Crystal, Space group, System, expt., Theory, Remark, Result
Ir₄Ta₂ScYSb₄, "P2₁, no. 4", 2:2 superlattice, -, PET-MAD-S 1.6 (machine-learned potential), -, "Voigt–Reuss–Hill shear modulus 59.48 GPa; Hill Young's modulus E_H 155.2 GPa; ν (Hill average) 0.305; speed of sound (longitudinal, polycrystalline) 4.287 km s⁻¹; transverse sound velocity v_t of the polycrystalline aggregate 2.271 km s⁻¹; θ_D^el 273.8 K"
TaNbN2, Pmm2, 1 + 1 superlattice, -, SevenNet-0 (machine-learned potential), -, "Voigt–Reuss–Hill shear modulus 79.15 GPa; Hill Young's modulus E_H 217.5 GPa; ν (Hill average) 0.374; speed of sound (longitudinal, polycrystalline) 6.042 km s⁻¹; transverse sound velocity v_t of the polycrystalline aggregate 2.713 km s⁻¹; θ_D^el 401.9 K"
zinc-blende mercury selenide, -, -, "shear modulus = 14.8 GPa (isotropic average of measured elastic constants), C11 = 69 GPa (0 K, 10 MHz ultrasonic pulse-echo), C12 = 51.9 GPa, C44 = 22 GPa (single crystal, 298 K), Poisson's ratio = 0.361 (isotropic average of measured elastic constants)", SG4, -, Voigt–Reuss–Hill shear modulus 14.14 GPa; Hill Young's modulus E_H 38.82 GPa; elastic stiffness constant C11 60.50 GPa; elastic stiffness constant C12 45.77 GPa; elastic stiffness constant C44 21.85 GPa; ν (Hill average) 0.372
CuCNSe, "R3m, no. 160", -, -, PET-OMAD-S (machine-learned potential), -, Voigt–Reuss–Hill shear modulus 14.18 GPa; Hill Young's modulus E_H 38.56 GPa; elastic stiffness constant C11 51.42 GPa; elastic stiffness constant C12 28.79 GPa; elastic stiffness constant C13 31.46 GPa; elastic stiffness constant C33 181.8 GPa
ordered Ba₀.₅Sr₀.₅AuP, "I4̄m2, no. 119", 1:1 superlattice, -, SevenNet-l3i5 (machine-learned potential), -, Voigt–Reuss–Hill shear modulus 17.59 GPa; Hill Young's modulus E_H 47.43 GPa; elastic stiffness constant C11 77.90 GPa; elastic stiffness constant C12 30.78 GPa; elastic stiffness constant C13 42.75 GPa; elastic stiffness constant C33 84.01 GPa
Zn₂PbBaSb₂F₂, "P2₁/m, no. 11", 2:2 superlattice, -, PET-MAD-S 1.6 (machine-learned potential), -, "Voigt–Reuss–Hill shear modulus 17.54 GPa; Hill Young's modulus E_H 44.16 GPa; ν (Hill average) 0.259; speed of sound (longitudinal, polycrystalline) 2.836 km s⁻¹; transverse sound velocity v_t of the polycrystalline aggregate 1.618 km s⁻¹; θ_D^el 187.0 K"
MgZnO2, P3m1, 1 + 1 superlattice, -, r²SCAN, -, "Voigt–Reuss–Hill shear modulus 46.33 GPa; Hill Young's modulus E_H 124.9 GPa; ν (Hill average) 0.348; speed of sound (longitudinal, polycrystalline) 6.810 km s⁻¹; transverse sound velocity v_t of the polycrystalline aggregate 3.291 km s⁻¹; θ_D^el 483.6 K"
ordered Sc₂Sn₀.₅Ge₀.₅S, "P2/m, no. 10", 1:1 superlattice, -, PET-MAD-S 1.6 (machine-learned potential), doubtful: it relaxed to a cell whose proportions differ from the given one's by over 8%, "Voigt–Reuss–Hill shear modulus 40.65 GPa; Hill Young's modulus E_H 103.6 GPa; ν (Hill average) 0.274; speed of sound (longitudinal, polycrystalline) 5.414 km s⁻¹; transverse sound velocity v_t of the polycrystalline aggregate 3.022 km s⁻¹; θ_D^el 367.2 K"
ordered Ba₀.₅Sr₀.₅Zn₂Bi₂, "P4/mmm, no. 123", 1:1 superlattice, -, PET-OMat-S (machine-learned potential), -, "Voigt–Reuss–Hill shear modulus 11.82 GPa; Hill Young's modulus E_H 32.39 GPa; ν (Hill average) 0.371; speed of sound (longitudinal, polycrystalline) 2.745 km s⁻¹; transverse sound velocity v_t of the polycrystalline aggregate 1.244 km s⁻¹; θ_D^el 136.3 K"
ordered Sr₃Sn₀.₅Si₀.₅O, "P4/mmm, no. 123", 1:1 superlattice, -, GGA-PBEsol, -, "Voigt–Reuss–Hill shear modulus 39.75 GPa; Hill Young's modulus E_H 94.48 GPa; ν (Hill average) 0.188; speed of sound (longitudinal, polycrystalline) 4.756 km s⁻¹; transverse sound velocity v_t of the polycrystalline aggregate 2.947 km s⁻¹; θ_D^el 328.4 K"
SnNiSb₂, "P3m1, no. 156", -, -, MACE-MPA-0 (machine-learned potential), -, Voigt–Reuss–Hill shear modulus 12.51 GPa; Hill Young's modulus E_H 34.68 GPa; elastic stiffness constant C11 74.62 GPa; elastic stiffness constant C12 49.03 GPa; elastic stiffness constant C13 31.80 GPa; elastic stiffness constant C33 83.92 GPa
TiPtCuAu, I-4m2, -, -, EAM (force field), doubtful: it relaxed to a cell whose proportions differ from the given one's by over 8%, Voigt–Reuss–Hill shear modulus 34.74 GPa; Hill Young's modulus E_H 97.32 GPa; elastic stiffness constant C11 192.9 GPa; elastic stiffness constant C12 132.0 GPa; elastic stiffness constant C13 161.4 GPa; elastic stiffness constant C33 185.6 GPa
InZr₃, "Pm3̄n, no. 223", -, -, PET-OMAD-S (machine-learned potential), -, Voigt–Reuss–Hill shear modulus 31.45 GPa; Hill Young's modulus E_H 84.92 GPa; elastic stiffness constant C11 172.0 GPa; elastic stiffness constant C12 55.65 GPa; elastic stiffness constant C44 20.29 GPa; ν (Hill average) 0.350
RuMnP₄, "P2/m, no. 10", -, -, PET-OMat-S (machine-learned potential), -, "Voigt–Reuss–Hill shear modulus 111.8 GPa; Hill Young's modulus E_H 276.1 GPa; highest phonon frequency at q = 0 for the cell used in the calculation 437.4 1/cm; ν (Hill average) 0.235; speed of sound (longitudinal, polycrystalline) 7.624 km s⁻¹; transverse sound velocity v_t of the polycrystalline aggregate 4.487 km s⁻¹"
ordered InAl₀.₅Ga₀.₅Se₃, "R3m, no. 160", 1:1 superlattice, -, SevenNet-l3i5+D3(BJ) (machine-learned potential), -, Voigt–Reuss–Hill shear modulus 14.54 GPa; Hill Young's modulus E_H 38.23 GPa; elastic stiffness constant C11 78.18 GPa; elastic stiffness constant C12 32.23 GPa; elastic stiffness constant C13 17.58 GPa; elastic stiffness constant C33 40.45 GPa
La₂SeSF₂, "P2₁/m, no. 11", 2:2 superlattice, -, SevenNet-l3i5 (machine-learned potential), -, "Voigt–Reuss–Hill shear modulus 34.99 GPa; Hill Young's modulus E_H 92.97 GPa; ν (Hill average) 0.328; speed of sound (longitudinal, polycrystalline) 4.820 km s⁻¹; transverse sound velocity v_t of the polycrystalline aggregate 2.436 km s⁻¹; θ_D^el 299.4 K"
AgAuAl2, Pm, 1 + 1 superlattice, -, MACE-MPA-0 (machine-learned potential), -, "Voigt–Reuss–Hill shear modulus 30.02 GPa; Hill Young's modulus E_H 81.06 GPa; highest phonon frequency at q = 0 for the cell used in the calculation 305.1 1/cm; ν (Hill average) 0.350; speed of sound (longitudinal, polycrystalline) 3.903 km s⁻¹; transverse sound velocity v_t of the polycrystalline aggregate 1.875 km s⁻¹"
Ni2Pd2GeSi, P4mm, 1 + 1 superlattice, -, MACE-MPA-0 (machine-learned potential), -, "Voigt–Reuss–Hill shear modulus 41.83 GPa; Hill Young's modulus E_H 114.2 GPa; highest phonon frequency at q = 0 for the cell used in the calculation 320.1 1/cm; ν (Hill average) 0.365; speed of sound (longitudinal, polycrystalline) 4.930 km s⁻¹; transverse sound velocity v_t of the polycrystalline aggregate 2.271 km s⁻¹"
Pb2CdS3, Immm, -, -, PET-OMAD-S (machine-learned potential), -, "Voigt–Reuss–Hill shear modulus 21.96 GPa; Hill Young's modulus E_H 58.33 GPa; ν (Hill average) 0.328; speed of sound (longitudinal, polycrystalline) 3.430 km s⁻¹; transverse sound velocity v_t of the polycrystalline aggregate 1.736 km s⁻¹; θ_D^el 201.8 K"
AlPtCoTa, "Pmma, no. 51", -, -, MACE-MPA-0 (machine-learned potential), -, "Voigt–Reuss–Hill shear modulus 66.34 GPa; Hill Young's modulus E_H 180.5 GPa; highest phonon frequency at q = 0 for the cell used in the calculation 332.3 1/cm; ν (Hill average) 0.361; speed of sound (longitudinal, polycrystalline) 4.785 km s⁻¹; transverse sound velocity v_t of the polycrystalline aggregate 2.234 km s⁻¹"
MgCaSrBa, "P4mm, no. 99", 1:1 superlattice, -, MACE-MPA-0 (machine-learned potential), -, Voigt–Reuss–Hill shear modulus 9.78 GPa; Hill Young's modulus E_H 24.42 GPa; elastic stiffness constant C11 25.45 GPa; elastic stiffness constant C12 10.39 GPa; elastic stiffness constant C13 13.48 GPa; elastic stiffness constant C33 19.98 GPa
Ga₂CuNi₃TiHf, "P3m1, no. 156", 1:1 superlattice, -, PET-OMat-S (machine-learned potential), -, Voigt–Reuss–Hill shear modulus 59.13 GPa; Hill Young's modulus E_H 156.4 GPa; elastic stiffness constant C11 237.9 GPa; elastic stiffness constant C12 117.4 GPa; elastic stiffness constant C13 93.84 GPa; elastic stiffness constant C33 236.6 GPa
CuNi₃Ca₂Ge₂, "P3m1, no. 156", -, -, SevenNet-0 (machine-learned potential), -, Voigt–Reuss–Hill shear modulus 29.10 GPa; Hill Young's modulus E_H 75.25 GPa; elastic stiffness constant C11 164.1 GPa; elastic stiffness constant C12 68.61 GPa; elastic stiffness constant C13 21.79 GPa; elastic stiffness constant C33 67.13 GPa
NaCdInS3, Cm, -, -, PET-OMat-S (machine-learned potential), -, "Voigt–Reuss–Hill shear modulus 12.49 GPa; Hill Young's modulus E_H 33.78 GPa; highest phonon frequency at q = 0 for the cell used in the calculation 323.3 1/cm; ν (Hill average) 0.353; speed of sound (longitudinal, polycrystalline) 3.947 km s⁻¹; transverse sound velocity v_t of the polycrystalline aggregate 1.883 km s⁻¹"